First-principles data

## Fe2RhCo (Cmmm)
DFT-PBEsol results
volume: 12.1 Å³ per atom

## InScSe3 (No. 194)
PW91 results
volume: 27.4 Å³ per atom

## PbCr2GeO6 (No. 99)
rev-vdW-DF2 results
volume: 12.5 Å³ per atom

## HfZrWMo3 (No. 160), (0001)-plane biaxial strain: -1.5%
PET-OMat-S (machine-learned potential) results
volume: 18.0 Å³ per atom

## Ge2HfSnO6 (No. 87)
MACE-MPA-0 (machine-learned potential) results
volume: 13.0 Å³ per atom

## MgZnO2 (Pmn21), at 10 GPa
DFT (LDA) results
volume: 10.7 Å³ per atom

## AuCd3 (Pm-3m), -1.6% biaxial strain in the (001) plane
MACE-MPA-0 (machine-learned potential) results
volume: 20.2 Å³ per atom
expt.: unstrained AuCd3 (P63cm): volume = 20.38 Å³/atom (diffraction)

## rutile HfO2 (No. 136), initial structure: rutile
DFT-PBE results
volume: 12.8 Å³ per atom
expt.: HfO2 (P21/c): volume = 11.53 Å³/atom (diffraction)

## Cu5FBr4 (No. 139)
DFT-PBE results
volume: 19.8 Å³ per atom

## ordered Ge0.75Si0.25O2 (No. 65), (100)-plane biaxial strain: +1%
DFT-PBE results
volume: 9.5 Å³ per atom

## Na2LaYO4 (No. 12), uniaxial [100] strain of -3%
DFT-PBEsol results
volume: 14.6 Å³ per atom

## Ge5Si (No. 164), (0001)-plane biaxial strain: -2%
GFN1-xTB (tight binding) results
volume: 23.3 Å³ per atom

## AgIn (No. 187)
DFT-PBEsol results
volume: 19.9 Å³ per atom

## Fe2Ni (No. 164)
MACE-MPA-0 (machine-learned potential) results
volume: 11.7 Å³ per atom

## ordered SnS0.5Se0.5 (No. 25)
DFT-PBE results
volume: 26.8 Å³ per atom

## GeSi11 (Cm)
PET-MAD-S 1.6 (machine-learned potential) results
volume: 20.4 Å³ per atom